First-principles data

formula & symmetry & functional & remark & heat of formation [eV/atom] & measured \\
\hline
SnCuLuS$_{3}$ & P2$_{1}$/m & r²SCAN & - & -1.20 & - \\
Cd$_{3}$PbTe$_{4}$ & Cm & GGA-PBEsol & - & -0.29 & - \\
BiSn$_{2}$SbS$_{5}$ & R3m & rVV10 & - & -0.47 & - \\
ZrScO & P4/nmm & HSE06 & - & -1.97 & - \\
TiInSb & P4/nmm & GGA-PBEsol & - & -0.22 & - \\
In$_{2}$AuPt$_{5}$ & I4/mmm & OFR2 & doubtful: it includes the strain energy of another functional's geometry & -0.38 & - \\
Mg4Au4AlGa3 & P-43m & GGA-PBEsol & - & -0.41 & - \\
AlGa4N5 & I4/m & r²SCAN & - & -0.42 & - \\
ZnTi$_{4}$ & I4/mmm & r2SCAN+SOC & - & -0.08 & - \\
Ba$_{3}$BN$_{3}$ & P4/mmm & rev-vdW-DF2 & doubtful: it includes the strain energy of another functional's geometry & -0.95 & - \\
NaRhTe2 & R-3m & PET-OMat-S (machine-learned potential) & - & -0.56 & - \\
Zn$_{5}$BeS$_{6}$ & P3m1 & PET-MAD-S 1.6 (machine-learned potential) & - & -1.03 & - \\
defect stannite In$_{2}$ZnSe$_{4}$ & - & r2SCAN+rVV10 & - & -0.74 & - \\
Zn$_{4}$SnSe$_{2}$Te$_{3}$ & R3m & PET-OMAD-S (machine-learned potential) & - & -0.28 & - \\
ZrSi$_{2}$C$_{3}$ & Pmm2 & PET-MAD-S 1.6 (machine-learned potential) & - & -0.10 & - \\
NbHf$_{2}$N & Cmmm & OFR2 & - & -0.90 & - \\
Pb2Sn2Se2TeS & Cm & MACE-MPA-0 (machine-learned potential) & - & -0.45 & - \\
Ti$_{2}$SnPb$_{3}$O$_{9}$ & P4mm & r²SCAN & - & -2.21 & - \\
CuRuWNb & Pmm2 & HSE06 & doubtful: it includes the strain energy of another functional's geometry & 0.12 & - \\
Zn$_{2}$MgCaSr$_{2}$N$_{4}$ & Amm2 & rev-vdW-DF2 & - & -0.62 & - \\
Cd3SnS2Se2 & Cmmm & PET-MAD-S 1.6 (machine-learned potential) & - & -0.60 & - \\
PbSnSTe & C2/m & HSE06 & - & -0.39 & - \\
Mo$_{2}$NaCs$_{3}$O$_{8}$ & P$\bar{3}$m1 & HSE06 & - & -2.10 & formation enthalpy -3000 kJ/mol for Mo2NaCs3O8 (glaserite type, powder, 298.15 K, solution calorimetry in 2 M HNO3) \\
Nb$_{3}$ZrC$_{3}$ & R3m & MACE-MPA-0 (machine-learned potential) & - & -0.57 & - \\
ZrKCs$_{2}$OCl$_{5}$ & I4mm & SevenNet-l3i5 (machine-learned potential) & - & -2.12 & - \\
Ca2Pt2CoNiP4 & C222 & r²SCAN & - & -0.85 & - \\
RbLi2BN2 & I4/mmm & GGA-PBEsol & - & -0.74 & - \\
MnFeNi4Cu2N2 & I4/mmm & optB86b-vdW & not the ground state; doubtful: it includes the strain energy of another functional's geometry & -0.09 & - \\
GaAlAsBi & P3m1 & LDA & - & -0.13 & - \\
CuV$_{2}$C & R3m & SOGGA & doubtful: it includes the strain energy of another functional's geometry & -0.24 & - \\
Ga$_{4}$BSb$_{5}$ & I$\bar{4}$m2 & r²SCAN & - & -0.03 & - \\
ordered W$_{0.5}$Mo$_{0.5}$Rh & Cmmm & r²SCAN & - & -0.17 & - \\